DFT results

We ran DFT (LDA) on orthorhombic C4H3F2N in Pbca (under 1 GPa pressure) and found that its calculated min. direct gap is 3.080 eV.

We ran MGGAC on calcite-type AlBO3 in R-3c and found that its photon energy at which the absorption coefficient reaches 10 μm⁻¹ is 8.608 eV, its R(589 nm) is 6.549 %, its index of refraction at 589 nm is 1.688, its extinction coefficient k at 589 nm is 0.000, its index of refraction at 193 nm is 1.834 and its extinction coefficient k at 193 nm is 0.000.

When BaZnIn6 in P4/mmm is calculated with DFT-r2SCAN, the lattice constant a is 5.028 angstrom, the cell length c is 8.765 angstrom, the theoretical density is 6.681 g/cm3 and the average nearest-neighbor distance is 2.998 angstrom.

We ran DFT-r2SCAN on cubic TiPtGe in P-43m and found that its volume is 18.3 Å³/atom.

When triclinic C4H6Cl10Si4 in P-1 (under 2 GPa pressure) is calculated with r²SCAN+D3(BJ) (remark: without LO-TO splitting), the highest phonon wavenumber at q = 0 (without LO–TO splitting) is 3090 cm^-1.

We ran DFT-PBEsol on orthorhombic Ti3C2N in Immm (under 6 GPa pressure) and found that its volume is 9.5 Å³/atom.

When rhombohedral Zr2PtNiSi2 in R3m is calculated with DFT-PBEsol, the compression modulus is 162 GPa.

We ran HSE12s on orthorhombic Cd2SbPO6 in Cmcm and found that its calculated VBM–CBM gap is 4.06 eV.

We ran PET-OMAD-S (machine-learned potential) on orthorhombic BaYNaTe3 in Cmcm and found that its lowest optical-branch frequency at the BZ center (negative for an imaginary mode) is 32.77 cm^-1.

We ran DFT-r2SCAN on tetragonal Cd2SeTe in P-4m2 (+2% axial strain in the [100] direction) and found that its hole conductivity effective mass (directional harmonic mean) is 0.219 m0, its E(ε) − E(0) is 1.456 meV per atom and its σ (uniaxial, tension positive) is 0.818 GPa.

We ran DFT-PBEsol on orthorhombic Ti2CrCN2 in Fmm2 (under 8 GPa pressure) and found that its volume is 8.9 Å³/atom.

We ran G0W0+BSE on Y4In3GaO12 in P-1 and found that its refractive index at λ = 589 nm from the Bethe–Salpeter equation is 2.137.

We ran optB86b-vdW on tetragonal Ca2LaInSi in I4mm and found that its density of states within about 0.2 eV of the Fermi energy is 1.043 states/eV per atom.

We ran HSE06+D3 on triclinic C6H8N10O10 in P-1 (under 1.5 GPa pressure) and found that its calculated VBM–CBM gap is 3.44 eV.

We ran SevenNet-l3i5 (machine-learned potential) on Ta3O8 in Pmma (-0.75% uniaxial strain along [010]) and found that its volume is 13.8 Å³/atom. As measured, unstrained Ta3O8 (Pmma) has a volume of 13.02 Å³/atom (diffraction).

We ran DFT-r2SCAN on B5PAs3Sb in R3m (+1% biaxial strain in the (10-10) plane) and found that its E(ε) − E(0) is 2.967 meV per atom and its ⟨σ∥⟩ (tension positive) is 3.374 GPa.